Calculated properties

a-InGaZnO (In:Ga:Zn = 3:1:2), O atom (bonded to 3 In; 2.88 Å from the defect) at an O vacancy (charge 0; the missing O was bonded to 2 In, 1 Ga and 1 Zn; nearest metals Ga at 1.5 Å, In at 1.9 Å, Zn at 2.0 Å, In at 2.6 Å and Ga at 3.0 Å) by LAK on r²SCAN geometries (remark: such values missed their lab check; a learned potential made the glass) → ¹⁷O quadrupole coupling C_Q (eQV_zz/h) 3.23 MHz
removal of one fluorine atom from an isolated SiFBr3 molecule to leave SiBr3 by B2GP-PLYP-D3(BJ)//ωB97X-D3(BJ) (remark: not checked against measurements) → BDE at 0 K 6.31 eV
CaCoSi [P4/nmm, tetragonal] by r²SCAN (remark: without dispersion, so weakly bound layers or chains may lie too far apart) → a 3.866 Å, cell length c 7.670 Å; vs expt.: a = 3.977, c = 7.089 Å (X-ray diffraction)
aqueous [Fe(C2H4NO2)(H2O)4]²⁺, octahedral, sextet, ligand bound by 1 O on N and 1 carbonyl O, protonated at amide N; ligand, in any protonation state: acetohydroxamate by ωB97M-V/SMD//B3LYP-D4 with no outer waters → E_HOMO -9.511 eV, E(LUMO) (may correspond to a diffuse state) -2.050 eV, implicit solvation energy -867.5 kJ/mol, electric dipole moment μ (centre-of-mass origin) 6.16 D
pristine (-111) facet of m-ZrO2, surface Zr atom (bonded to 6 O, and to Cl of the adsorbate; 1.4 Å below the adsorbate-free surface's top heavy atom; one of 4 alike) beside intact adsorbed HfCl4, areal coverage of 0.75 per square nanometer by r²SCAN+rVV10 (remark: partly dissociated, with a bond stretched by over 18%) → Zr-O bond length (min) 2.10 Å, max. Zr-O bond distance 2.20 Å, d(Zr–Cl_ads) 2.75 Å
monoclinic hafnium dioxide [P21/c, monoclinic], hafnium-site iron (FeHf), charge -2, spin 2, about C1 symmetry, nucleus: O with 2 Hf at 1.96 to 2.05 Å and 1 Fe at 2.09 Å, 2.09 Å from the atom with the most spin by HSE06 → ¹⁷O HFC principal value Aii (lowest in magnitude) -8.51 MHz, intermediate-magnitude principal value of the ¹⁷O hyperfine tensor -9.44 MHz, principal component of A(¹⁷O) with the largest absolute value -14.5 MHz, core correction A1c to the ¹⁷O Fermi-contact hyperfine coupling 1.01 MHz
β-Si3N4 [P63/m], Mg on Si's site next to Si on N's site, charge -2, C1 but nearly Cs symmetry, local vibrational mode: the 4th highest of 4 found about its light atoms, mostly of atoms other than the defect's Mg, in a phonon gap by r²SCAN (remark: its lab check passed, but had no case like this; further local modes may be missing) → harmonic isotopic frequency shift on replacing ²⁴Mg with ²⁶Mg at the defect's Mg site -0.8 cm-1
single Ir adatom on Ir(111) with 25% of the surface-layer atoms replaced by Ru by r²SCAN+rVV10 (remark: the added element's arrangement is assumed) → nearest-neighbour distance to Ru at the preferred adsorption site 2.38 Å, vertical distance above the outermost atom of the clean surface, at the minimum-energy site 1.78 Å, Bader charge at the lowest-energy site -0.13 e, absolute Hirshfeld spin moment of the adatom at its most stable site 0.81 Bohr magnetons
a-InGaZnO4 (cooling rate 270 K/ps), Zn atom (bonded to 3 O; 2.93 Å from the defect) at an O vacancy holding two H (charge +2; as one H on metal and a hydroxyl; the missing O was bonded to 2 In and 1 Ga; nearest metals Ga at 1.8 Å, In at 2.4 Å, Zn at 2.9 Å, In at 3.0 Å and In at 3.7 Å) by r²SCAN (remark: not checked against measurements; a learned potential made the glass; without the cell's charged background, about 0.2 eV higher per unit of positive charge; with the core hole its sign may differ) → initial-state chemical shift of the Zn 1s binding energy from its mean in the defect-free film 0.74 eV, initial-state contribution to the Zn 1s binding energy shift, referenced to the same atom with no defect present 0.05 eV
ligand substitution [Ni(H2O)6]²⁺ + C6H5O⁻ ⇄ [Ni(C6H5O)(H2O)5]⁺ + H2O in aqueous medium, ligand, in any protonation state: phenolate by LC-ωPBE-D3(BJ)/SMD//B3LYP-D4 with no outer waters (remark: the same calculation in ωB97M-V/SMD missed its lab check; the method's mean absolute error on like measurements is 8.8 log units) → log10 of the association constant at 25 °C 8.4
Si0.5Ge0.5(100)-(2×1), with one H on each dimer atom, etch step (*Ge)Si(OH)3 + H2O(g) → *GeH + Si(OH)4(g) (H2O breaking the last Si-Ge back bond; once the site has reacted with 2 H2O), at the Si that starts bonded to O at 1.63, O at 1.64, O at 1.64 and Ge at 2.39 Å, whose 2.39 Å bond breaks, 1.22 nm² cell by r²SCAN+rVV10 (remark: its k-points omit Γ, so the gap may be too wide; one random arrangement of the alloy) → energy of the highest occupied state of the initial slab, referenced to vacuum -5.14 eV, slab conduction band minimum (CBM) including surface states, relative to vacuum, before reaction -3.40 eV
Ni3ZnB2 [C2/m, monoclinic], r2SCAN-optimized geometry with lattice parameters b < c < a by LAK → resistivity scaling figure of merit ρλ (constant-λ approximation, from orientation-averaged σ) 14.8 ×10⁻¹⁶ Ω m²
bare (100)-oriented TiN surface, ordered monolayer of the carboxylic acid C13H10O2 (R-COOH → RCOO* + ½ H2, R = biphenyl-4-yl), areal density 4.48 nm⁻², 2-molecule supercell by rev-vdW-DF2 (remark: this kind of calculation missed its lab check) → film thickness from the topmost atom of the uncoated substrate to the topmost atom of the monolayer, ignoring hydrogen 11.2 Å
GaN (wurtzite), Ca content 4.17% and Si content 4.17% of cation sites, 0 GPa, one Ga44Ca2Si2N48 quasirandom supercell, spatially uniform +P to −P switching through P6_3/mmc by r²SCAN (remark: the same calculation in r2SCAN+rVV10 missed its lab check; real films switch at far lower fields) → Ec (intrinsic, max. path slope, forward) 42.0 MV/cm, intrinsic coercive field from max. dE/dP along the path, backward switching 42.5 MV/cm
transition state of the gas-phase ligand exchange WH2Cp2 + Al(CH3)3 → WH(CH3)Cp2 + AlH(CH3)2, via the spin-singlet route by ωB97X-D3(BJ) → imag. freq. (abs. value) 511 cm-1, length of the additional W-Al bond between the two reactants 3.24 Å, W-Al Mayer bond order (extra bond between the reactants) 0.23, sum of Hirshfeld charges on the atoms of the first reactant 0.39 e
gas-phase oxygen atom transfer reaction WO3 + CO → WO2 + CO2 by PBE0-D3(BJ)//ωB97X-D3(BJ) (remark: the same calculation in ωB97M-V missed its lab check on activation energies; DFT didn't confirm the whole path) → ΔHTS (298 K, singlet, step 1 of 2, vs. separated reactants) -87.0 kJ/mol